First-principles data

Task: estimate the DFT-HSE06 result for Cd(SH)Cl in P6$_{3}$mc, No. 186.
Answer: calculated direct gap E$_{g}$^dir 3.68 eV

Q: What does DFT-HSE06 give for Cu2CdSnTe2Se2 in Fmm2?
A: The calculated direct gap E$_{g}$^dir is 0.49 eV and the bandgap calculated with spin–orbit coupling (SOC) is 0.37 eV.

Task: estimate the DFT-HSE06 result for Ce$_{3}$Ni$_{3}$Sb$_{4}$ in I-43d, No. 220.
Answer: calculated direct gap E$_{g}$^dir 0.87 eV

Task: estimate the DFT-HSE06 result for Ba$_{5}$Cr$_{2}$O$_{7}$ in Immm, No. 71.
Answer: calculated direct gap E$_{g}$^dir 1.95 eV

Task: estimate the DFT-HSE06 result for Gd3O(CO3)3(OH) in P31c.
Answer: calculated direct gap E$_{g}$^dir 6.06 eV

Q: What does DFT-HSE06 give for LaY$_{2}$TaO$_{7}$ in Cmcm, No. 63?
A: The calculated direct gap E$_{g}$^dir is 5.39 eV, the calculated density is 6.75 g/cc and the energy above the lowest-energy combination of other phases is 14 meV atom⁻¹.

Task: estimate the DFT-HSE06 result for 33R-carborundum.
Answer: calculated direct gap E$_{g}$^dir 4.61 eV, calculated density 3.24 g/cc and energy above the lowest-energy combination of other phases -157 meV atom⁻¹
When SiC (4-layer polytype, P63mc) is measured, the density is 3.21 g/cm³ (ceramic, sintered, mixed 4H/6H, powder with 0.6 wt% O). When SiC (cubic, F-43m) is measured, the smallest direct gap is 6.0 eV (300 K).

Task: estimate the DFT-HSE06 result for Nd3SbTe3 in P213 (remark: 4f levels left out).
Answer: calculated direct gap E$_{g}$^dir 1.05 eV

Q: What does DFT-HSE06 give for CaMg3Ni2H8 in C2/c?
A: The calculated direct gap E$_{g}$^dir is 2.19 eV.

Q: What does DFT-HSE06 give for distrontium stannate (Sr$_{2}$SnO$_{4}$) in Pbam, No. 55?
A: The calculated direct gap E$_{g}$^dir is 4.27 eV.
When Sr2SnO4 (Cmce) is measured, the optical gap is 4.6 eV (roughly, at an unstated temperature, by optical absorption).

Task: estimate the DFT-HSE06 result for Li$_{4}$CdGe$_{2}$TeSe$_{6}$ in Cc, No. 9.
Answer: calculated direct gap E$_{g}$^dir 2.69 eV and bandgap calculated with spin–orbit coupling (SOC) 2.54 eV

Q: What does DFT-HSE06 give for BaSF in Cmce?
A: The calculated direct gap E$_{g}$^dir is 3.37 eV.
Measurements on BaSF (C2/m) find a band gap of 2.7 eV (optical reflectance).